DFT-r2SCAN gives Bi5Se5S2 (C2/m) a computed E_gap of 0.00 eV.

DFT-HSE06 predicts that La36TaW5O72 (P-1, No. 2) has a computed E_gap of 0.00 eV.

DFT-r2SCAN predicts that the (01-12) surface of Ta6MnAl6 (R-3m) has a γ_surf of 2.21 J/m^2.

r2SCAN+rVV10 gives ZnGeAsP (I212121, No. 24) a mean atomic volume of 20.9 Å³ per atom.

DFT-r2SCAN gives ThOs2SiC (Cmcm, No. 63) a mean atomic volume of 15.9 Å³ per atom.

G0W0 from r2SCAN, before the exciton predicts that ordered Mg0.8Zn0.2O (C2/m, No. 12) has a computed fundamental gap from G0W0 without electron–hole interaction of 6.52 eV.

DFT-r2SCAN predicts that Li4Pd3Ga (Im-3m, No. 229) has an enthalpy of formation of -0.41 eV per atom.

DFT-r2SCAN gives HfTiRe (P4/nmm, No. 129) a magnetic moment of 0.00 μ_B/atom.

r2SCAN+rVV10 gives full-Heusler MgPd2Sb a mean atomic volume of 16.9 Å³ per atom.

DFT-r2SCAN predicts that a neutral Cr-site vacancy in spinel magnesium chromite (Cr-rich growth conditions) has a formation energy E_f of 6.49 eV.

r2SCAN+rVV10, for its lowest face gives barium orthoarsenate (R-3m, No. 166) a surface energy γ of 0.67 J/m^2 and an ionisation potential (IP) of the facet of 4.89 eV.

r2SCAN+U+rVV10 gives double perovskite Sr2NiUO6 (remark: the magnetic order is undecided) a magnetic moment of 0.00 μ_B/atom.

r2SCAN+rVV10 predicts that the (100) VIn3Al8Sb12 surface (P1, No. 1) has a γ_surf of 0.79 J/m^2.

r2SCAN+rVV10 predicts that half-Heusler lithium zinc phosphide has an enthalpy of formation of -0.64 eV per atom.

DFT-r2SCAN predicts that the (111) NaPd2 surface (Fd-3m, No. 227) has an electron work function of 3.23 eV.

DFT-r2SCAN gives the (110) surface of Li3DyPd8Sn4 (Pm-3m) a γ_surf of 0.90 J/m^2.

an optimally tuned hybrid (PBE-based) predicts that MgIn2GeO6 (R3, No. 146) has a tuned fraction of short-range exact exchange of 25.1 % and a spread Ω of the Wannier function used in the optimal tuning of 1.22 Å².

DFT-r2SCAN gives Sr2FeCrAsO3 (P4/nmm, No. 129) a maximum local magnetic moment of 2.87 μB, a magnetisation μ0M of 0.00 T and an energy by which FM order is favored over the best competing order of -142 meV per magnetic atom.

the study of a molecule's splitting in DFT (r2SCAN, on a path from the gas that only a learned potential relaxed) predicts that the (111) EuH surface (Fm-3m, No. 225) (remark: on (111)) has a r2SCAN activation energy for H2 dissociation from the gas phase of 0 eV.

DFT-r2SCAN predicts that the (001) La16OsO16Se3S8 surface (Cm, No. 8) has a γ_surf of 0.76 J/m^2.

r2SCAN+U predicts that monoclinic bismuth manganese trioxide (C2/c, No. 15) has a magnetic moment of 0.80 μ_B/atom. In experiments on it, the saturation moment per atom is 0.72 μB (monoclinic distorted perovskite, ceramic, 5 K, magnetometry).

DFT-HSE06 gives CaGa2Se4 (Cccm) a computed E_gap of 2.70 eV.

DFT-r2SCAN predicts that the (310) Zn31SnO16Se16 surface (C2, No. 5) has a γ_surf of 0.58 J/m^2.

the Bethe-Salpeter equation (on r2SCAN's bands) gives wolframite indium orthoniobate (gap: HSE06) an Eb^BSE (lowest singlet exciton) of 0.752 eV, a splitting between the lowest singlet and the lowest bright exciton of 104 meV, an energy spacing from the lowest singlet exciton (S1) to the first nondark one of 104 meV, a total oscillator strength of the first bright excitonic transition of 0.82 per nm³, an oscillator strength f of the lowest-energy bright exciton, maximized over light polarization of 2.5 per nm³ and an energy of the lowest singlet exciton relative to the lowest triplet of 110.2 meV.

DFT-HSE06 predicts that wolframite-type scandium orthoniobate has a computed E_gap of 5.20 eV. As measured, it has a band gap of 4.8 eV (monoclinic wolframite-type, powder, UV-vis diffuse reflectance).

r2SCAN, for its lowest face gives InGa2N3 (Cmc21, No. 36) a surface energy γ of 1.68 J/m^2 and an ionisation potential (IP) of the facet of 5.61 eV.

DFT-r2SCAN gives Sr2Bi (I4/mmm) a modulus of elasticity in shear of 21 GPa and a Young's modulus of 49 GPa.

DFT-r2SCAN gives the (001) ScTiGe surface (I4/mmm, No. 139) a r2SCAN E_ads(CH4, molecular) of -0.15 eV.

G0W0 with spin-orbit coupling predicts that NaGeTe2 (P-1, No. 2) has a computed E_gap of 1.53 eV.

DFT-r2SCAN gives the (111) La2AgSe surface (Cmcm, No. 63) an electron work function of 2.82 eV.

r2SCAN, against HSE06's band edges predicts that a Li interstitial defect in monoclinic Y2MoO6 has a donor ionization energy of 1.09 eV and an ionization energy of the deepest defect level, measured from the nearer band edge of 1.09 eV.

DFT-r2SCAN predicts that Ca2MgO3 (P-3m1, No. 164) has a modulus of elasticity in shear of 83 GPa and a Young's modulus of 205 GPa.